At the r²SCAN+U level, Ba3Ni2TaO9 (Cm) shows a calculated minimum direct energy gap of 1.05 eV.

According to DFT-HSE06, α-ferrous sulfate has a calculated minimum direct energy gap of 4.00 eV and a volumetric mass density of 3.56 g/cc. In the lab, it shows a density of 3.65 g/cm³ (α, CrVO4 type, powder, X-ray density).

At the DFT-r2SCAN level, NiPd3Be (P4mm) shows a formation enthalpy of -0.27 eV/atom.

At the DFT-r2SCAN level, HfMn2 (P63/mmc) shows a volume per atom of 15.8 Å³ per atom. In experiments on HfMn2 (P63/mmc), the volume is 14.79 Å³/atom (diffraction).

According to r²SCANh, HgZr2O4F2 (C2/m) has a volume per atom of 12.5 Å³ per atom.

According to r²SCAN+rVV10, Th2OsI2 (R-3m) has a formation enthalpy of -1.02 eV/atom.

According to DFT-PBE, potassium hexafluorotantalate (Cmcm) has a volume per atom of 27.6 Å³ per atom.

According to DFT-PBEsol, Zn2Hf5O11F2 (P1) has a fully quasi-harmonic average linear thermal expansivity at 300 K using the PBEsol functional of 8.6 ×10⁻⁶ K⁻¹ and a PBEsol share of the thermal expansion from γ > 0 modes offset by γ < 0 modes at 300 K of 0.0 %.

According to DFT-HSE06, AgYTe2 (P-421m) has a calculated energy gap of 1.45 eV.

At the DFT-PBE level, L12 Pt3Ga (Pm-3m) shows a net magnetic moment μ of 0.00 μB/atom.

According to DFT-HSE06, TlAlO2 (P213) has a net magnetic moment μ of 0.00 μB/atom.

At the DFT-r2SCAN level, ScFe2 (Fd-3m) shows a formation enthalpy of -0.16 eV/atom.

At the r²SCANh level, LuHf2TaO8 (P1) shows a calculated energy gap of 5.06 eV.

At the r²SCAN+rVV10 level, CaMn2As2 (P-3m1) shows a net magnetic moment μ of 0.00 μB/atom.

At the DFT-r2SCAN level, MnThBr6 (R3) shows a volumetric mass density of 4.50 g/cc, a formation energy with respect to competing phases of 21 meV atom⁻¹ and a cohesive energy of the solid of 3.83 eV/atom.

According to DFT-r2SCAN, Ni2MnIn (I4/mmm) has a G-modulus of 53 GPa and an E-modulus of 142 GPa.

At the DFT-r2SCAN level, ScInSn2 (P4/mmm) shows a net magnetic moment μ of 0.00 μB/atom.

At the HISS level, half-Heusler TiPdSn (F-43m) shows a calculated Eg (HISS) of 0.68 eV and a calculated HISS minimum direct gap minus fundamental gap of 1.03 eV.

At the DFT-r2SCAN level, Gd3MgN (Pm-3m) shows a volume per atom of 23.9 Å³ per atom.

At the r²SCAN+U level, TlV2F6 (C2/m) shows a net magnetic moment μ of 0.56 μB/atom.

According to r²SCAN+rVV10, cesium auride (Pm-3m) has a volumetric mass density of 7.45 g/cc, a formation energy with respect to competing phases of -15 meV atom⁻¹ and a cohesive energy of the solid of 2.61 eV/atom. Experimentally, it has a density of 7.065 g/cm³ (CsCl type).

At the DFT-PBE level, KTiH5 (P4/n) shows a volume per atom of 9.5 Å³ per atom.

At the HSEsol level, Cs2Hg6S7 (P42nm) shows a volume per atom of 28.1 Å³ per atom. When it is measured, the volume is 27.62 Å³/atom (215 K, diffraction).

According to DFT-PBE, NaMnCrCl6 (P-31c) has a maximum on-site magnetic moment of 4.35 μ_B, a saturation magnetization of 0.47 T and an energy by which FM order is favored over the best competing order of 5 meV per magnetic atom.

According to DFT-r2SCAN, Li4IrO4 (P2/m) has a volume per atom of 9.4 Å³ per atom.

According to r²SCAN+U, cobalt(III) phosphate (Cc) has a formation enthalpy of -1.89 eV/atom.

According to r²SCAN+D4, Lu2SbO3Br3 (P-3m1) has a net magnetic moment μ of 0.00 μB/atom.

According to DFT-r2SCAN, Ni2PtGe (I4/mcm) has a calculated energy gap of 0.00 eV.

At the DFT-r2SCAN level, YCu2BS4 (I-42m) shows a net magnetic moment μ of 0.00 μB/atom.

According to DFT-r2SCAN, Ag2MgO2 (P41212) has a formation enthalpy of -1.24 eV/atom.

At the DFT-r2SCAN level, La2O3-type uranium sesquinitride shows a maximum on-site magnetic moment of 1.25 μ_B, a saturation magnetization of 0.51 T, a magnitude of the spin polarisation P at the Fermi energy of 100 % and an energy by which FM order is favored over the best competing order of 102 meV per magnetic atom.

At the rev-vdW-DF2 level, lithium borocarbide (P63/mmc) shows a net magnetic moment μ of 0.00 μB/atom.